DFT results

When SnGe (I2$_{1}$2$_{1}$2$_{1}$, No. 24) is calculated with DFT-PBEsol (remark: metallic, and in good metals electrons carry most of the heat; the lattice part leaves out scattering by electrons, so may be too high), the lowest optical phonon at the zone centre (negative if imaginary) is 46.20 cm⁻¹, the mean lattice thermal conductivity at 300 K is 12.19 W/(m K) and the mean lattice thermal conductivity at 300 K with a single isotope of each element is 12.67 W/(m K). We ran DFT-HSE06 on Ca$_{2}$ZrMnO$_{6}$ (Fm$\bar{3}$m, No. 225) (on the lattice of Sr2ZrMnO6) and found that its lowest optical phonon at the zone centre (negative if imaginary) is -189.5 cm⁻¹. We ran DFT-r2SCAN on SrPtO$_{3}$ (Cmcm, No. 63) and found that its lowest optical phonon at the zone centre (negative if imaginary) is 107.0 cm⁻¹, its mean lattice thermal conductivity at 300 K is 28.41 W/(m K) and its mean lattice thermal conductivity at 300 K with a single isotope of each element is 28.84 W/(m K). We ran DFT-PBEsol on Y$_{2}$RuP (Amm2, No. 38) and found that its lowest optical phonon at the zone centre (negative if imaginary) is 98.16 cm⁻¹, its electron-phonon coupling constant λ is 0.537 and its electrons' mean free path at 300 K is 3.719 nm. When B2 PdIn (+0.75% uniaxial strain along [111]) is calculated with LDA+SOC, the lowest optical phonon at the zone centre (negative if imaginary) is 143.1 cm⁻¹. When AsSeCl (P3m1) (+3% biaxial strain in the (0001) plane) is calculated with PET-MAD-S 1.6+D3(BJ) (machine-learned potential), the lowest optical phonon at the zone centre (negative if imaginary) is 79.50 cm⁻¹. When Al$_{2}$O$_{3}$ (R3m, No. 160) (+3% biaxial strain in the (0001) plane) is calculated with DFT-PBEsol, the lowest optical phonon at the zone centre (negative if imaginary) is 214.5 cm⁻¹, the mean lattice thermal conductivity at 300 K is 12.86 W/(m K), the lattice thermal conductivity across the c axis at 300 K is 12.11 W/(m K), the lattice thermal conductivity along the c axis at 300 K is 14.37 W/(m K) and the mean lattice thermal conductivity at 300 K with a single isotope of each element is 12.87 W/(m K). Experimentally, unstrained Al2O3 (R-3c) has a thermal conductivity of 30 W/(m K) (300 K) and a thermal conductivity of 35.6 W/(m K) (in the basal plane, 295 K, laser flash). Experimentally, unstrained Al2O3 (corundum, R-3c) has a thermal conductivity of 38.9 W/(m K) (along c, 298 K). We ran DFT (LDA) on Cr$_{2}$In (I4/mmm, No. 139) and found that its lowest optical phonon at the zone centre (negative if imaginary) is 165.2 cm⁻¹. We ran DFT-PBEsol on BaSr$_{2}$CaSe$_{4}$ (P2/m, No. 10) (-2% uniaxial strain along [100]) and found that its lowest optical phonon at the zone centre (negative if imaginary) is 60.92 cm⁻¹. We ran DFT-PBEsol on PbSnO$_{3}$ (Cmcm, No. 63) and found that its lowest optical phonon at the zone centre (negative if imaginary) is 47.82 cm⁻¹. We ran DFT-PBEsol on VRu (Cmmm, No. 65) and found that its lowest optical phonon at the zone centre (negative if imaginary) is 99.19 cm⁻¹. When ZrS2 (R-3m) is calculated with PET-OMAD-S+D3(BJ) (machine-learned potential), the lowest optical phonon at the zone centre (negative if imaginary) is 164.6 cm⁻¹. We ran DFT-r2SCAN on YSc$_{5}$WO$_{12}$ (P1, No. 1) (-1% biaxial strain in the (001) plane) and found that its lowest optical phonon at the zone centre (negative if imaginary) is 131.5 cm⁻¹, its mean electronic relative permittivity is 4.701 and its long-wavelength refractive index (mean over directions) is 2.168. When Mg$_{2}$CdZnO$_{4}$ (P$\bar{4}$m2, No. 115) is calculated with DFT-PBEsol, the lowest optical phonon at the zone centre (negative if imaginary) is 76.20 cm⁻¹, the mean electronic relative permittivity is 4.192 and the long-wavelength refractive index (mean over directions) is 2.047. When Ti$_{2}$FeH$_{2}$ (I4/mmm, No. 139) is calculated with PET-OMat-S (machine-learned potential), the lowest optical phonon at the zone centre (negative if imaginary) is 185.0 cm⁻¹. When Mg$_{3}$HgS$_{3}$Te (Pmm2, No. 25) is calculated with DFT-r2SCAN, the lowest optical phonon at the zone centre (negative if imaginary) is 21.07 cm⁻¹. When Hf$_{2}$SnS$_{2}$Se$_{4}$ (P3m1, No. 156) (+3% biaxial strain in the (0001) plane) is calculated with r2SCAN+D3(BJ), the lowest optical phonon at the zone centre (negative if imaginary) is 17.08 cm⁻¹. When ZrCd2 (Fddd) is calculated with MACE-MPA-0 (machine-learned potential), the lowest optical phonon at the zone centre (negative if imaginary) is -34.99 cm⁻¹. We ran DFT-PBEsol on InAgAs$_{2}$ (P2/m, No. 10) and found that its lowest optical phonon at the zone centre (negative if imaginary) is 56.93 cm⁻¹. When Zr$_{2}$TiCu (P4/mmm, No. 123) (+1% biaxial strain in the (100) plane) is calculated with DFT-PBEsol, the lowest optical phonon at the zone centre (negative if imaginary) is 112.9 cm⁻¹. When R-Nb$_{2}$O$_{5}$ (C2/m, No. 12) (-2% uniaxial strain along [001]) is calculated with DFT-HSE06, the lowest optical phonon at the zone centre (negative if imaginary) is 123.4 cm⁻¹. We ran DFT-PBEsol on Pd$_{7}$Zn (I4/mmm, No. 139) and found that its lowest optical phonon at the zone centre (negative if imaginary) is 101.2 cm⁻¹. We ran DFT-PBEsol on Rb6Te2SeS (P3) and found that its lowest optical phonon at the zone centre (negative if imaginary) is 49.75 cm⁻¹, its mean electronic relative permittivity is 3.971 and its long-wavelength refractive index (mean over directions) is 1.993. When MgHg$_{3}$SeTe$_{3}$ (R3m, No. 160) (on the lattice of MgCd3SeTe3) is calculated with DFT-PBEsol, the lowest optical phonon at the zone centre (negative if imaginary) is 17.62 cm⁻¹. When SrPtGe$_{3}$ (I4mm, No. 107) is calculated with PET-MAD-S 1.6 (machine-learned potential), the lowest optical phonon at the zone centre (negative if imaginary) is 84.47 cm⁻¹. When MgMnC$_{2}$O$_{6}$ (R$\bar{3}$, No. 148) (-1% biaxial strain in the (10-10) plane) is calculated with PET-OMat-S (machine-learned potential), the lowest optical phonon at the zone centre (negative if imaginary) is 170.5 cm⁻¹. We ran DFT-PBEsol on Sr3CuAg2As3 (R32) (-3% biaxial strain in the (10-10) plane, other dimensions held) and found that its lowest optical phonon at the zone centre (negative if imaginary) is 70.00 cm⁻¹. We ran PET-MAD-S 1.6 (machine-learned potential) on AlSb (F$\bar{4}$3m, No. 216) (+2% uniaxial strain along [110]) and found that its lowest optical phonon at the zone centre (negative if imaginary) is 299.3 cm⁻¹, its mean lattice thermal conductivity at 300 K is 52.80 W/(m K) and its mean lattice thermal conductivity at 300 K with a single isotope of each element is 54.77 W/(m K). In experiments on unstrained AlSb (cubic, F-43m), the thermal conductivity is 0.57 W/(cm K) (300 K). When Ni$_{2}$In$_{3}$ (P$\bar{3}$m1, No. 164) (+2% biaxial strain in the (11-20) plane) is calculated with DFT-r2SCAN, the lowest optical phonon at the zone centre (negative if imaginary) is 103.0 cm⁻¹. When K$_{2}$CdSiTe$_{4}$ (I$\bar{4}$2m, No. 121) is calculated with WC, the lowest optical phonon at the zone centre (negative if imaginary) is 42.12 cm⁻¹. We ran DFT-r2SCAN on BaCaCu$_{2}$Zn$_{2}$ (P$\bar{3}$m1, No. 164) and found that its lowest optical phonon at the zone centre (negative if imaginary) is 57.14 cm⁻¹. When NbVN$_{2}$ (Pmc2$_{1}$, No. 26) is calculated with SevenNet-0 (machine-learned potential), the lowest optical phonon at the zone centre (negative if imaginary) is 87.61 cm⁻¹.